First-principles data

Ir6GaAl5 (No. 65) by DFT-PBEsol → E_form -0.84 eV atom⁻¹
BaPtTeS6 (No. 149) by DFT-PBEsol → E_form -0.47 eV atom⁻¹
Au2InPd7Sn2 (No. 8) by DFT-r2SCAN → E_form -0.35 eV atom⁻¹
Be4ZnS5 (I-4m2) by PET-OMat-S+D3(BJ) (machine-learned potential) → Hill-averaged shear modulus GH 57.94 GPa, polycrystalline Young's modulus (Hill) 144.3 GPa, elastic stiffness c11 182.6 GPa, elastic stiffness c12 30.81 GPa, elastic stiffness c13 67.65 GPa, elastic stiffness c33 153.6 GPa
Ni2Pd8Ga (C2/m), no spin by DFT-PBEsol → lattice constant a 13.56 Å, unit cell dimension b 3.869 Å, c 6.003 Å, density 11.39 g/cm³, ⟨dNN⟩ 2.610 Å
WCl6 (R-3), at 6 GPa by r2SCAN+D3(BJ) (remark: doubtful) → me* 0.98 m_e
Mn4PdPtNi4 (No. 83) by DFT-HSE06 (remark: doubtful: it relaxed to a cell whose proportions differ from the given one's by over 8%) → computed bandgap energy 0.00 eV
lithium potassium tungstate (No. 82) by DFT-r2SCAN → computed bandgap energy 5.52 eV
Mg6ZnAl (No. 123) by DFT-HSE06 → computed bandgap energy 0.00 eV
nitrogen (No. 2), +1.5% [010] uniaxial strain, lateral dimensions fixed by rev-vdW-DF2 → computed bandgap energy 6.65 eV; vs measured: N2 (Pa-3): optical gap = 8.5 eV (film, 6 K, VUV absorption)
Zr4C2PO (No. 166) by SevenNet-l3i5 (machine-learned potential) → incompressibility 195 GPa
BaBi (No. 187) by DFT-PBEsol → computed bandgap energy 0.00 eV
Li2MnCl4 (No. 121), (001)-plane biaxial strain: +2.4%, cell clamped out of plane by DFT-r2SCAN → net magnetic moment μ 0.71 μ_B/atom
rhombohedral Lu6MoO12 (R-3), -3% uniaxial strain along [0001] by DFT-HSE06 → computed direct gap Eg,dir 3.432 eV
C6H12Cl2HgN4O3 (No. 2) by DD-r2SCANH → computed direct gap Eg,dir 6.367 eV
Mn3Ge (No. 194), uniaxial strain ε = +0.8% along [1-100] by DFT-PBEsol → average DOS within approximately ±0.2 eV of the Fermi level 1.254 states/eV per atom, spin polarisation near the Fermi level 50.58 %, largest local magnetic moment (spin contribution) 1.457 μ_B, elastic strain energy 0.454 meV atom⁻¹, uniaxial tensile stress (negative in compression) 1.744 GPa; vs measured: Mn3Ge (P63/mmc): ordered moment = 2.2 μB (for Mn, give or take 0.1, at 10 K, by polarised neutron diffraction, on a single crystal)